Calculated properties

Calculations on GaS (space group R-3m) (-3% uniaxial strain along [11-20]) with DFT-LDA yield a theoretical band gap of 1.39 eV. Experimentally, GaS (3-layer polytype, R-3m) has a band gap of 2.55 eV (film, room-temperature photoluminescence).
With optB88-vdW, we obtain for Mn2FeNi9 (space group P-3m1) a density of states within about 0.4 eV of the Fermi level of 0.959 states/eV per atom, a spin polarisation near the Fermi level of -7.96 % and a largest spin moment on one atom of 3.248 μB.